First-principles data

Crystal  Symmetry  System  Method  Result  lab value
perovskite cadmium titanium oxide  Pnma  -  HSE06  calculated lowest direct band-gap energy E_dir 3.695 eV; median optical excitation energy 6.927 eV  band gap = 2.8 eV (powder, diffuse reflectance)
Cd5Zn2S6Se  R3m  -  r2SCAN  calculated lowest direct band-gap energy E_dir 1.581 eV  -
In7AlSb8  Amm2  -3% uniaxial strain along [010], other dimensions held  r2SCAN  calculated lowest direct band-gap energy E_dir 0.304 eV  -
ordered Na0.5K0.5InO  Cm  -  B1WC  calculated lowest direct band-gap energy E_dir 1.367 eV  -
kesterite-type copper zinc tin sulfide  -  at 16 GPa  PBEsol  calculated lowest direct band-gap energy E_dir 0.569 eV  -
K2Ca2SbBi  P4mm  -  HSE06  calculated lowest direct band-gap energy E_dir 1.847 eV; G_Hill 9.92 GPa; polycrystalline Young's modulus (Hill) 25.23 GPa; C11 37.70 GPa; C12 2.51 GPa; C13 13.42 GPa  -
stannic oxide  Fd-3m  -3.6% uniaxial strain along [110]  DD-r²SCANH  calculated lowest direct band-gap energy E_dir 5.097 eV  unstrained SnO2 (P42/mnm): band gap = 3.6 eV (bulk)
ordered InAl0.5Ga0.5Se3  P1  +0.75% uniaxial strain along [001]  PBEsol0  calculated lowest direct band-gap energy E_dir 2.548 eV  -
Ga2AlN3  P3m1  -1% biaxial strain in the (0001) plane  GW (G0W0 from HSE06)  calculated lowest direct band-gap energy E_dir 4.434 eV  Ga2AlN3 (alloy, P63mc): band gap = 4.09 eV (film, photoluminescence peak)
Bi3SbS2Te4  R3m  -1.2% biaxial strain in the (0001) plane  r²SCAN+rVV10  calculated lowest direct band-gap energy E_dir 0.980 eV  -
ordered CdS0.5Se0.25Te0.25  P-4m2  -  HSE06  calculated lowest direct band-gap energy E_dir 1.381 eV  -
Al2PSb  I-42d  -1.6% uniaxial strain along [100]  M06-2X  calculated lowest direct band-gap energy E_dir 3.757 eV  -
copper germanium selenide  Cc  +2.4% shear strain between [100] and [010]  HSE06  calculated lowest direct band-gap energy E_dir 0.498 eV  unstrained Cu2GeSe3 (Cc): band gap = 0.81 eV (300 K, optical absorption edge)
Bi2Si3O9  P63/m  at 4 GPa  evGW0@PBEsol  calculated lowest direct band-gap energy E_dir 5.559 eV  -
Ba2SrTi3O9  Cm  -  LDA  calculated lowest direct band-gap energy E_dir 2.308 eV  -
copper(I) vanadate  P-3m1  -  rev-vdW-DF2  calculated lowest direct band-gap energy E_dir 1.073 eV  Cu3VO4 (I-42m): optical gap = 1.17 eV (roughly, at an unstated temperature, by diffuse reflectance, on a powder)